Comparing methods with experiment: volume

### K2Ce(PO4)2 (I41/amd)
| source | value | notes |
|---|---|---|
| measured | 15.86 Å³/atom | diffraction |
| hybrid DFT (HSE06) | 15.91 Å³/atom | calculated |
| DFT (r2SCAN) | 16.04 Å³/atom | calculated |
| DFT (PBEsol) | 15.99 Å³/atom | calculated |
| DFT (PBE) | 16.52 Å³/atom | calculated |
| PBE0 | 15.9 Å³/atom | calculated |

### C6H18I2N2 (P21/c)
| source | value | notes |
|---|---|---|
| measured | 10.96 Å³/atom | 295 K, diffraction |
| r2SCAN+rVV10 | 10.46 Å³/atom | calculated |

### Sm3Ni6Ga2 (Im-3m)
| source | value | notes |
|---|---|---|
| measured | 16.45 Å³/atom | diffraction |
| DFT (PBE) | 16.46 Å³/atom | calculated |
| DFT (r2SCAN) | 16.16 Å³/atom | calculated |

### C6H7BrN2O2 (Fdd2)
| source | value | notes |
|---|---|---|
| measured | 11.06 Å³/atom | 293 K, diffraction |
| r2SCAN+rVV10 | 10.46 Å³/atom | calculated |